Simulation summary

Calculations on orthorhombic CoPtCu (#44) with PET-OMat-S (machine-learned potential) yield a cell volume per atom of 13.0 Å³/atom.
With PET-MAD-S 1.6 (machine-learned potential), we obtain for monoclinic InTaO₄ (#12) (uniaxial strain ∥ [010]: -0.75%) a cell volume per atom of 14.2 Å³/atom. When unstrained InTaO4 (P2/c) is measured, the volume is 11.98 Å³/atom (diffraction).